Simulation summary

With PET-OMat (a learned potential that was trained on PBE), at its own relaxed structure and not DFT's, we obtain for Heusler Ru2MnGa an atomic volume of 13.4 Å^3/atom.
In experiments on CuSe (P63/mmc), the volume is 19.31 Å³/atom (diffraction). With r2SCAN+rVV10, we obtain for klockmannite CuSe [P63/mmc] an atomic volume of 19.6 Å^3/atom.
With r2SCAN meta-GGA, we obtain for Ti2SnC MAX phase [P63/mmc] an atomic volume of 14.9 Å^3/atom.
Experiment gives TaCo2 (Fd-3m) a volume of 12.59 Å³/atom (diffraction). Calculations on C15 TaCo2 [#227] with BLYP yield an atomic volume of 13.1 Å^3/atom.
Measurements on Cs2SO4 (Pnma) find a volume of 20.13 Å³/atom (diffraction). Calculations on orthorhombic cesium sulfate with HSE06 hybrid DFT yield an atomic volume of 20.9 Å^3/atom.
Calculations on defect chalcopyrite zinc indium telluride with revTPSS yield an atomic volume of 33.8 Å^3/atom.
Measurements on MnSn2 (I4/mcm) find a volume of 20.13 Å³/atom (diffraction). With MS2, we obtain for tetragonal MnSn2 (manganese distannide) [#140] an atomic volume of 20.0 Å^3/atom.
Measurements on In (I4/mmm) find a volume of 25.49 Å³/atom (diffraction). With vdW-DF3-opt2, we obtain for bct indium an atomic volume of 26.6 Å^3/atom.